DFT results

rhombohedral CuSiO3 in R-3 by HSE06 => calculated E_g 0.0 eV [lab value: CuSiO3 (dehydrated dioptase, R-3): band gap 3.52 eV (powder, 300 K, UV-VIS reflectance)]
cristobalite-type BAsO4 in I-4, -1.2% biaxial strain in the (110) plane by r2SCAN (remark: without LO-TO splitting) => maximum zone-center phonon frequency (no LO-TO splitting) 983 cm-1
trigonal ordered Mg0.5Zn0.5Se in P3m1, -3% uniaxial strain along [0001], other dimensions held by r2SCAN => strain energy 7.226 meV atom⁻¹, applied uniaxial stress (σ > 0 for tension) -3.107 GPa
tetragonal La2AsSe in P4/mmm by SevenNet-0 (machine-learned potential) => enthalpy of formation -1.8 eV per atom
In2GaAlSb4 in I-4 by LDA (remark: doubtful: the gap is so narrow that the bands may be inverted) => m_h* (harmonic average over directions) 0.049 m_0
triclinic Al2AsPSe8 in P1, on the lattice of Sc2AsPSe8 by HSE06+D3(BJ) => calculated E_g 1.3 eV
InSb-I, +1.5% biaxial strain in the (111) plane by PBEsol => average volume per atom 35 Å³ per atom [lab value: unstrained InSb (F-43m): volume 34.12 Å³/atom (diffraction)]
tetragonal Ga2AlPAs2 in I-4m2, +2% uniaxial strain along [100] by r2SCAN => average volume per atom 22 Å³ per atom
trigonal ordered In0.5Ga0.5As in P3m1 by r2SCAN => lowest optical-branch frequency at the BZ center (negative for an imaginary mode) 49.23 cm-1, average lattice thermal conductivity at 300 K 17.83 W/mK, basal-plane (⊥ c) lattice thermal conductivity at T = 300 K 18.77 W/mK, lattice contribution to the c-axis thermal conductivity at 300 K 15.96 W/mK, mean phonon thermal conductivity κ_ph at 300 K, excluding phonon-isotope scattering 17.96 W/mK [lab value: In0.5Ga0.5As (alloy, F-43m): thermal conductivity 0.05 W/(cm K) (polycrystal, lattice part, minimum of the alloy series)]
cubic Ag3Pd in Pm-3m by LDA (VWN) (remark: doubtful) => density of states within about 0.2 eV of the Fermi energy 0.275 states/eV per atom
orthorhombic Al2SrS2Se2 in Cccm by HSE12s => m_h* (harmonic average over directions) 0.741 m_0, polycrystalline shear modulus in the Voigt-Reuss-Hill approximation 21.92 GPa, E_VRH 54.63 GPa, maximum zone-centre phonon frequency ω_max of the modelled cell 493.9 cm-1, Poisson's ratio (Voigt–Reuss–Hill average) 0.246, speed of sound (longitudinal, polycrystalline) 4.373 km s⁻¹
tetragonal Sn3CuSr in I4mm by PBEsol => enthalpy of formation -0.4 eV per atom